Calculated properties

DFT-r2SCAN gives MoI2 (Cmce) a lattice parameter a of 16.666 Å, a b-axis length of 12.799 Å and a lattice parameter c of 12.792 Å. In the lab, MoI2 (Cmce) shows a = 15.803, b = 12.562, c = 12.562 Å (diffraction, on the paper's own axes).

DFT-PBE gives Cu₂O(SO₄) (C2/m) a lattice parameter a of 9.529 Å, a b-axis length of 6.433 Å, a lattice parameter c of 7.944 Å and a β angle of 123.98 degrees. Measurements on it find a = 9.37, b = 6.319, c = 7.639 Å (on the paper's own axes).

rVV10 predicts that B2 LaMg (Pm3̄m) has a lattice parameter a of 3.963 Å. As measured, it has a = 3.973 Å (CsCl type).

SCAN gives zinc-blende HgSe (F-43m) a lattice parameter a of 6.147 Å. Measurements on it find a = 6.085 Å (zincblende, 300 K).

DFT-r2SCAN gives antifluorite Na₂Te a lattice parameter a of 7.268 Å. Experimentally, it has a = 7.329 Å (antifluorite).

r2SCAN+D4 predicts that barium gadolinium zinc oxide (BaGd₂ZnO₅) (Pnma) has a lattice parameter a of 12.437 Å, a b-axis length of 5.755 Å and a lattice parameter c of 7.129 Å. In the lab, it shows a = 7.157, b = 12.494, c = 5.774 Å (orthorhombic green phase (BaY2CuO5 type), (Pbnm setting, x-ray powder Rietveld refinement, on the paper's own axes).

vdW-DF3-opt2 gives pyrite-type OsTe₂ a lattice parameter a of 6.444 Å. When OsTe2 (Pa-3) is measured, a = 6.37 Å (C2 (pyrite type)).

r2SCAN-L gives BeI2 (I41/acd) a lattice parameter a of 12.639 Å and a lattice parameter c of 21.190 Å. When BeI2 (I41/acd) is measured, a = 12.19, c = 21.325 Å (diffraction).